DFT results

[GGA-PBE] NaO [P-62m], -1.6% biaxial strain in the (11-20) plane: lattice constant a = 6.218 Å, lattice constant c = 4.436 Å, density = 2.584 g/cm³, mean distance to the nearest neighbour = 1.957 Å, shortest distance from Na to its first shell of neighbours = 2.321 Å, longest distance from Na to its first shell of neighbours = 2.484 Å; vs observed: unstrained NaO (hexagonal, P-62m): density = 2.55 g/cm³; unstrained NaO (P-62m): a = 6.22, c = 4.47 Å (diffraction)
[GGA-PBEsol] AlGa2As3 [No. 44]: lattice constant a = 4.025 Å, lattice constant b = 12.07 Å, lattice constant c = 5.684 Å, density = 4.705 g/cm³, mean distance to the nearest neighbour = 2.461 Å, shortest distance from As to its first shell of neighbours = 2.458 Å